Computed values

PBE run on LuTaO4 (C2/m) finished: E_form = -3.2 eV/atom
PBE run on zircon-type ScPO4 (I41/amd) finished: E_form = -2.9 eV/atom
PBEsol run on TiSnO4 (Cmmm), Zr substituting for Ti, 1 in 4 finished: ΔE_sub = -0.9 eV
PBE run on ordered InP₀.₅Sb₀.₅ (P3m1, No. 156), substitutional S impurity at the Sb site (SSb), 11.1% S-doped (remark: doubtful) finished: DOS within ~0.4 eV of E_F = 0.106 states/eV per atom
PET-MAD-S 1.6 (machine-learned potential) run on BiPd (P6₃/mmc, No. 194) finished: cell volume per atom = 23 Å³ per atom; vs experimental value: volume 22.04 Å³/atom (diffraction)
PBE run on (001) Al₃Ru₂ surface (I4/mmm, No. 139), 7.2 Å slab finished: workfunction = 3.4 eV
PW91 run on europium monosulfide (Fm3̄m, No. 225) (remark: doubtful) finished: DOS within ~0.4 eV of E_F = 0.853 states/eV per atom, spin polarization around the Fermi energy = 80.52 %
r²SCAN run on Ba₂LaO₆Ta (R3̄, No. 148), neutral Li interstitial (Liᵢ), 30 atoms per supercell, pure elements as reference finished: defect formation energy = 1.9 eV
PBE run on As₂Ga₅NP₂ (Pm, No. 6) finished: cell volume per atom = 20 Å³ per atom
PBEsol run on GaIn₂NSb₂ (I4̄m2, No. 119) finished: DOS within ~0.2 eV of E_F = 0.337 states/eV per atom
PBEsol run on NbSi₆TaW (P2, No. 3), substitutional Ga impurity at the Si site (GaSi) (next to 1 Nb, 9 Si, 1 Ta and 3 W), site fraction 1/24 finished: DOS within ~0.4 eV of E_F = 0.309 states/eV per atom
RPBE run on (111) bcc iron surface (Im3̄m, No. 229), 4.0 Å slab finished: magnetization M = 2.6 μB/atom